* SnO (space group Pmn2₁, no. 31): PBE+D3(BJ) volume 18.5 Å³/atom; vs lab value: SnO (P4/nmm): volume = 17.48 Å³/atom (diffraction)
* NaNiSe₂ (space group C2/c, no. 15): DFT-PBE volume 22.3 Å³/atom
* ScGaO₃ (space group C2/m, no. 12): DFT-PBE volume 12.2 Å³/atom
* Cu₂TlS₂ (space group I4/mmm, no. 139): DFT-PBEsol volume 18.3 Å³/atom; vs lab value: volume = 19.09 Å³/atom (diffraction)
* Li₄Si₃GeO₁₀ (space group P1, no. 1): rigid-ion Morse (force field) volume 11.9 Å³/atom
* 1T-TaSe₂: PBE+D3(BJ) volume 20.9 Å³/atom; vs lab value: TaSe2 (P63/mmc): volume = 21.67 Å³/atom (diffraction)
* SnGe (space group Pmna): DFT (LDA) volume 28.2 Å³/atom
* TaNbO₅ (space group Pmn2₁, no. 31): SevenNet-l3i5 (machine-learned potential) volume 14.4 Å³/atom
* ordered ZnS₀.₅Se₀.₅ (space group P6₃mc, no. 186): DFT-PBEsol volume 20.7 Å³/atom
* NaBiO₃ (space group R3̄c, no. 167): SevenNet-l3i5+D3(BJ) (machine-learned potential) volume 13.6 Å³/atom; vs lab value: NaBiO3 (R-3): volume = 14.30 Å³/atom (diffraction)
* gamma-CuBr: GFN1-xTB (tight binding) volume 24.5 Å³/atom; vs lab value: volume = 23.03 Å³/atom (diffraction)
* Pb2SSe (space group P4/nmm): SevenNet-l3i5 (machine-learned potential) volume 28.6 Å³/atom
* defect chalcopyrite CdAl₂Te₄ (space group I4̄, no. 82): RPBE+D3 volume 32.8 Å³/atom
* Fe₂AsCl (space group P4mm, no. 99): PBE+D3(BJ) volume 17.6 Å³/atom
* YH3O3 (space group P63/m): MACE-MPA-0 (machine-learned potential) volume 8.8 Å³/atom; vs lab value: volume = 8.59 Å³/atom (diffraction)
* KNaZn₂F₆ (space group Fm3̄m, no. 225): SevenNet-l3i5 (machine-learned potential) volume 13.7 Å³/atom